Calculated properties

Compound	Space group	System	Theory	Remark	Theoretical band-gap energy [eV]	measured
(110)-oriented ordered Sn0.5Ge0.5O2 surface	I4_1md	9.2 Å film	HISS	-	4.5	-
Cu5Pd6Ta	-	film, in (010) orientation,, about 12 Å thick ({110} on the underlying tetragonal axes), with Au for the outermost Cu	HSE06	-	0.0	-
(010)-oriented VZnO3 surface	Cmcm	15.2 Å film	HSEsol	-	3.1	-
PtVSe4	C2/m	-	BEEF-vdW	doubtful: the gap is so narrow that the bands may be crossed or inverted	0.0	-
La2AgCu	P4/mmm	(110) surface, 5.2 Å film	r2SCAN+SOC	-	0.0	-
Na3Fr2Br5	C2/m	-	HSE06	-	4.9	-
(10-10)-oriented Co3Ta surface	P6_3/mmc	8.8 Å film	HSE06	-	0.0	-
K2Cd3SnP4	Cm	-	PBEsol	-	0.0	-
ordered Mg0.25Cd0.75Se	P-43m	-	DSH	-	2.4	-
(100)-oriented Cu2BeBr4 surface	I-42m	8.4 Å film	sX-LDA	-	4.4	-
Hg4PoTe3	Pm-3m	-	SCAN	-	0.0	-
(010)-oriented Al4Cu3Ag2Ti surface	Cm	4.1 Å film	WC	-	0.0	-
GaAl2Li3O6	Cm	-	r²SCAN	-	2.2	-
LaPt2Zn2	I4/mmm	(100) surface, 6.0 Å film	HISS	-	0.0	-
SrBiO2Cl	P21/m	(010) surface, 4.2 Å film	r²SCAN	-	3.5	bulk SrBiO2Cl (Cmcm): band gap 3.5 eV (powder)
(11-20)-oriented Sn2In2AuSb surface	R-3m	5.4 Å film	HSE06	-	0.0	-